optB88-vdW run on pyrite palladium diselenide, (110) surface plane, 4.5-Å-thick slab (remark: doubtful: it includes the strain energy of another functional's geometry) finished: E_surf = 0.57 J/m²
LDA run on thenardite (sodium sulfate), S-site vanadium, doped with 16.7% vanadium finished: lattice constant a = 5.849 Å, b-axis lattice constant = 9.596 Å, c = 12.14 Å, average nearest-neighbor distance at the 4-coordinate dopant site = 1.698 Å, relative change in volume per atom = 2.067 %
PBEsol run on GaAlPAs (space group P3m1, trigonal), (112̄0) surface plane, 5.9-Å-thick slab finished: IP = 5.50 eV
r²SCAN run on trigonal strontium digermanide, Ca_Sr defect, substituted fraction x = 1/9 (remark: doubtful: it includes the strain energy of another functional's geometry) finished: substitution energy E_sub = 0.21 eV
PBE run on zinc-blende GaP (space group F-43m) finished: mean atomic volume = 20.9 Å3/atom [observed: volume = 20.24 Å³/atom (diffraction)]
RPBE run on HfTi₅N₆ (space group P1̄, triclinic), O_N defect (next to 2 Hf and 4 Ti), substituted fraction x = 1/12 finished: DOS within ~0.4 eV of E_F = 0.411 states/eV per atom
PBE+D3(BJ) run on ordered GeS₀.₅Se₁.₅ (space group P3m1, trigonal), Sb_Se defect (site 1 of 3), substituted fraction x = 1/12 finished: substitution energy E_sub = 0.17 eV
vdW-DF run on TiVMo₂S₈ (space group P1̄, triclinic) finished: mean atomic volume = 20.0 Å3/atom
PW91 run on ruthenium, film, in (101̄0) orientation,, around 12 angstroms thick, outermost ruthenium swapped out for cobalt finished: DOS within ~0.2 eV of E_F = 1.216 states/eV per atom, spin polarisation in the vicinity of the Fermi level = -8.14 %, largest on-site spin moment = 1.512 μ_B
PBE run on yttrium niobate (space group Imm2, orthorhombic), (010) surface plane, 13.2-Å-thick slab finished: E_surf = 0.70 J/m²
SevenNet-l3i5 (machine-learned potential) run on GaTe (space group P-3m1), Zn substituting for Ga, 1 in 18 finished: substitution energy E_sub = 0.01 eV
LAK run on ordered Sn₀.₂Si₀.₃Ge₀.₅ (space group Cm, monoclinic), Sb_Ge defect (site 2 of 5), substituted fraction x = 1/15 (remark: doubtful: it includes the strain energy of another functional's geometry) finished: substitution energy E_sub = 0.65 eV